Computed values

With SOGGA, we obtain for Mg2Ca6C (space group Fm-3m) (remark: without LO-TO splitting) a highest zone-center phonon of 388 cm⁻¹.
Calculations on VLi3O4 (space group I-42m) with PBEsol (remark: without LO-TO splitting) yield a highest zone-center phonon of 824 cm⁻¹. Experiment gives VLi3O4 (Pmn21) a highest zone-centre phonon of 884 cm⁻¹ (powder, infrared absorption).
With PBEsol, we obtain for Zn5Mo (space group Cmmm) (remark: without LO-TO splitting) a highest zone-center phonon of 239 cm⁻¹.
Calculations on IrBa2O4 (space group I4/mmm) with HSE06 (remark: without LO-TO splitting) yield a highest zone-center phonon of 585 cm⁻¹.
With BKS (force field), we obtain for pyrite-type SiO2 (space group Pa-3) (at 3 GPa) (remark: without LO-TO splitting) a highest zone-center phonon of 1113 cm⁻¹. In the lab, SiO2 (P42/mnm) at ambient pressure shows a highest zone-centre phonon of 966.2 cm⁻¹ (Raman).
With PBEsol, we obtain for In2AuPd (space group P4/mmm) (remark: without LO-TO splitting) a highest zone-center phonon of 156 cm⁻¹.
Calculations on Sr2Cs2SbAs (space group P4mm) with PBEsol (remark: without LO-TO splitting) yield a highest zone-center phonon of 145 cm⁻¹.
With PET-OMat-S (machine-learned potential), we obtain for SnAuLa (space group P63mc) (biaxial ε_∥ = +1%, (0001) plane) (remark: without LO-TO splitting) a highest zone-center phonon of 141 cm⁻¹.
Calculations on Cs2GeF2Cl4 (space group I4/mmm) (biaxial ε_∥ = +3%, (001) plane) with PBEsol (remark: without LO-TO splitting) yield a highest zone-center phonon of 586 cm⁻¹.
Calculations on Nb3Rh (space group Pm-3n) (+1.5% biaxial strain in the (001) plane) with HSE12+SOC (remark: without LO-TO splitting) yield a highest zone-center phonon of 323 cm⁻¹.
Calculations on RbPtO6I (space group P312) (-1.6% biaxial strain in the (11-20) plane) with r2SCAN (remark: without LO-TO splitting) yield a highest zone-center phonon of 673 cm⁻¹.
Calculations on Ga2AlLi3O6 (space group P-31m) with PBEsol (remark: without LO-TO splitting) yield a highest zone-center phonon of 667 cm⁻¹.
With MACE-MPA-0 (machine-learned potential), we obtain for CoTa8Si3 (space group P422) (remark: without LO-TO splitting) a highest zone-center phonon of 399 cm⁻¹.
Calculations on Ba2SiGe (space group Amm2) with MACE-MPA-0 (machine-learned potential) (remark: without LO-TO splitting) yield a highest zone-center phonon of 223 cm⁻¹.
With SevenNet-0+D3(BJ) (machine-learned potential), we obtain for InAlLa2O6 (space group R-3) (remark: without LO-TO splitting) a highest zone-center phonon of 691 cm⁻¹.
Calculations on HSbS2 (space group C2/m) with r2SCAN+D3(BJ) (remark: without LO-TO splitting) yield a highest zone-center phonon of 2606 cm⁻¹.
Calculations on Bi2STeCl2 (space group P3m1) with r2SCAN+D3(BJ) (remark: without LO-TO splitting) yield a highest zone-center phonon of 249 cm⁻¹.
With HSE06, we obtain for InLaSe2 (space group R3m) (in the YInSe2 lattice) (remark: without LO-TO splitting) a highest zone-center phonon of 173 cm⁻¹.
Calculations on Au3Sr2Ge (space group R-3m) (biaxially strained by +1.5% in the (0001) plane, cell otherwise fixed) with r2SCAN (remark: without LO-TO splitting) yield a highest zone-center phonon of 134 cm⁻¹.
With PBEsol, we obtain for HgAg2Cl3I (space group P1) (remark: without LO-TO splitting) a highest zone-center phonon of 232 cm⁻¹.
With PBEsol, we obtain for TiPbAg2S2Se2 (space group C2) (remark: without LO-TO splitting) a highest zone-center phonon of 396 cm⁻¹.
Calculations on Mg2Cd2SeTe3 (space group Amm2) with PBEsol (remark: without LO-TO splitting) yield a highest zone-center phonon of 273 cm⁻¹.
With optB88-vdW, we obtain for Ga2SeTe2 (space group R-3m) (remark: without LO-TO splitting) a highest zone-center phonon of 165 cm⁻¹.
With HSE06, we obtain for VNiInBr6 (space group P312) (remark: not the ground state; without LO-TO splitting) a highest zone-center phonon of 218 cm⁻¹.
With rVV10, we obtain for ordered Mo0.25W0.75Se2 (space group P-6m2) (remark: without LO-TO splitting) a highest zone-center phonon of 310 cm⁻¹.
With PET-OMAD-S (machine-learned potential), we obtain for Ga2Ag2S3Se (space group C2) (remark: without LO-TO splitting) a highest zone-center phonon of 342 cm⁻¹.
With PBEsol, we obtain for V2Mg3O8 (space group Cmce) (biaxial ε_∥ = +0.5%, (001) plane) (remark: without LO-TO splitting) a highest zone-center phonon of 907 cm⁻¹.
With r2SCAN, we obtain for α-IrV (space group Cmmm) (remark: without LO-TO splitting) a highest zone-center phonon of 348 cm⁻¹.
Calculations on AgAsO3 (space group C2/m) with SevenNet-0 (machine-learned potential) (remark: without LO-TO splitting) yield a highest zone-center phonon of 693 cm⁻¹.
Calculations on BiAgF4 (space group I41/amd) with HSE12s (remark: without LO-TO splitting) yield a highest zone-center phonon of 429 cm⁻¹.
Calculations on YLaCd4 (space group F-43m) (in the Mg4LaY lattice) with HSE06 (remark: without LO-TO splitting) yield a highest zone-center phonon of 148 cm⁻¹.
Calculations on Sn3Ge2C (space group I-4m2) (+1% [001] uniaxial strain) with PET-OMAD-S (machine-learned potential) (remark: without LO-TO splitting) yield a highest zone-center phonon of 456 cm⁻¹.